Simulation summary

Within r²SCAN+D3(BJ), an isolated sheet of Ga6TeSe2S3 (uniaxial strain of +1.6% parallel to the shortest primitive vector) (remark: doubtful) is found to have an electron affinity (EA) of 4.06 eV.
Within revPBE, tetragonal ordered Mg0.75Zn0.25O (P4/mmm) (remark: doubtful: it includes the strain energy of another functional's geometry) is found to have an E − E(Cmmm) of 0.74 meV per atom.
Within PBE, orthorhombic ordered Sn0.5Ge0.5O2 (Cmmm) (uniaxial [010] strain of -0.75%) is found to have a largest O–ligand distance in the first coordination shell of 2.091 Å and an average transverse strain of 0.061 %.
Within PBEsol, monoclinic ordered AlTa0.5Nb0.5O4 (Cm) (under biaxial strain of +3.6% in the (001) plane, other dimensions fixed) is found to have an average nearest-neighbor distance of 1.891 Å, a shortest bond length from Ta to its first coordination sphere of 1.821 Å and a largest Ta–ligand distance in the first coordination shell of 2.259 Å.
Within PBE+D3(BJ), α-LiAlO2 (R-3m) is found to have a lowest zone-center optical phonon frequency (negative if imaginary) of 263.0 cm⁻¹.
Within PBE, tetragonal intermetallic In5Bi3 (I4/mcm) is found to have a density of electronic states g(E) within roughly 0.4 eV on either side of the Fermi level of 0.531 states/eV per atom.
orthorhombic ordered Si0.75Ge0.25O2 (Cmmm) was studied in PBEsol, where its lowest zone-center optical phonon frequency (negative if imaginary) equals 198.7 cm⁻¹.
orthorhombic SnC (tin monocarbide) (Imm2) was studied in rev-vdW-DF2, where its formation enthalpy equals 1.00 eV per atom.
As measured, HgTe (F-43m) has a volume of 34.01 Å³/atom (diffraction). HgTe (F-43m) was studied in PBEsol+D3(BJ), where its volume equals 33.7 Å3/atom.
Within PBEsol, monoclinic intermetallic ScVMo2 (P2/m) (under biaxial strain of +3% in the (010) plane) is found to have a lowest zone-center optical phonon frequency (negative if imaginary) of 121.0 cm⁻¹.
hexagonal MoSSe (P-6m2) was studied in r2SCAN, where its effective mass of electrons equals 0.64 m_e.
Within rev-vdW-DF2, TiAl3O6 (R3) (+2.25% biaxial strain in the (0001) plane) is found to have a magnetization M of 0.10 Bohr magnetons per atom.